Simulation summary

Crystal	Symmetry	System	expt.	Method	Remark	Calculated VBM–CBM gap [eV]
Al₂Ga₃N₅	Imm2, No. 44	-	Al0.4Ga0.6N (alloy, wurtzite, P63mc): band gap 4.22 eV (film, 295 K, optical transmission)	evGW@r²SCAN	-	4.49
NaGeSb	P63mc	+1% biaxial strain in the (0001) plane	-	GW (G0W0@HSE06)	-	0.51
PtSeSr₂	R3̄m, No. 166	-	-	HSE06	-	1.76
delafossite YCuO2	R-3m	+2% biaxial strain in the (11-20) plane	unstrained YCuO2 (phase not stated): optical gap 3.5 eV	HSE06	-	3.90
HfOSc	P4/nmm, No. 129	-	-	HSE06	-	0.00
TiAlSe	P4/nmm	on the lattice of ZrAlSe	-	optPBE-vdW	-	0.00
T′-La₂O₄Pd	I4/mmm, No. 139	on the lattice of La2CuO4	-	HSE06	doubtful	0.65
Al₂As₂In₃P₃	Imm2, No. 44	-	-	r2SCAN	-	1.27